Calculated properties

| crystal | symmetry | system | method | volume [Å³ per atom] | experiment |
|---|---|---|---|---|---|
| Cu2Se | Pn-3m | - | SevenNet-0 (machine-learned potential) | 24.4 | Cu2Se (F-43m): volume 16.60 Å³/atom (diffraction) |
| La2AlAs3 | P-6m2 | at 1.5 GPa | DFT (PBEsol) | 24.9 | - |
| MoWSe2Te2 | P3m1 | - | PBE+D3(BJ) | 21.9 | - |
| NiFe4 | Fmmm | -1% (001) biaxial strain | DFT (LDA) | 10.2 | - |
| B2 RuTa | Pm-3m | - | PET-OMAD-S (machine-learned potential) | 15.5 | volume 16.19 Å³/atom (diffraction) |
| TiS2 | P-3m1 | +1.5% (0001) biaxial strain | DFT (LDA) | 17.6 | unstrained TiS2 (P-3m1): volume 19.14 Å³/atom (diffraction) |
| RuIrCo2 | P4/mmm | - | DFT (PBEsol) | 11.9 | - |
| WTi | R-3m | - | DFT (r2SCAN) | 16.5 | - |
| B2SbAs | P-4m2 | - | RPBE | 16.4 | - |
| TlAlCO | P63mc | - | DFT (PBEsol) | 13.3 | - |
| BiSb | P4/mmm | - | DFT (PBE) | 32.8 | - |
| Ga3InN4 | P3m1 | - | MACE-MPA-0 (machine-learned potential) | 12.7 | - |
| InTlSe2 | I4/mcm | - | PET-OMAD-S (machine-learned potential) | 26.0 | volume 27.90 Å³/atom (diffraction) |
| Mn5VHo2B2 | P4/mbm | - | DFT (PBE) | 13.2 | - |
| CuAu-ordered Ga2PAs | P-4m2 | - | DFT (LDA) | 20.7 | - |
| Cr4VHf | P-3m1 | - | DFT (PBE) | 13.7 | - |
| CoZnO3 | R-3 | -0.5% uniaxial strain along [0001] | DFT (PBEsol) | 9.3 | - |
| Zr3Hf2O10 | C2/m | - | DFT (PBE) | 11.1 | - |
| Sn4PbS5 | I4/mmm | +1.6% (001) biaxial strain | WC | 25.3 | - |
| CdPb5Te6 | C2/m | +1.5% uniaxial deformation along [010] | DFT (PBE) | 34.4 | - |
| GaScGeO | R-3m | - | DFT (PBEsol) | 16.2 | - |
| MoWCa2O8 | C2 | -3.6% uniaxial deformation along [010] | PET-MAD-S 1.6+D3(BJ) (machine-learned potential) | 13.2 | - |
| Rh | P63/mmc | - | vdW-DF-cx | 13.7 | Rh (Fm-3m): volume 13.75 Å³/atom (diffraction) |
| Mn2Fe2Co | Cm | +2.4% biaxial strain in the (001) plane | SevenNet-l3i5 (machine-learned potential) | 11.0 | - |
| Pt2SSe3 | Cm | -0.8% (100) biaxial strain | PBE+D3(BJ) | 19.1 | - |
| ZrHfSr2O6 | Fm-3m | at a pressure of 15 GPa | PET-OMAD-S+D3(BJ) (machine-learned potential) | 12.7 | - |
| InGaN2 | C2/m | - | AM05 | 11.2 | - |
| Cu3Fe3Se4 | Cm | - | DFT (PBEsol) | 16.2 | - |
| cubic CdKF3 | Pm-3m | at a pressure of 6 GPa | DFT (PBEsol) | 15.5 | CdKF3 (Pnma) at ambient pressure: volume 16.13 Å³/atom (diffraction) |
| NbHfN2 | P3m1 | - | DFT (PBEsol) | 13.7 | - |
| BaPbZr2O6 | Pmm2 | -0.5% uniaxial strain along [010] | DFT (PBEsol) | 14.5 | - |
| Sn3Ag2 | P-3m1 | - | DFT (PBE) | 25.3 | - |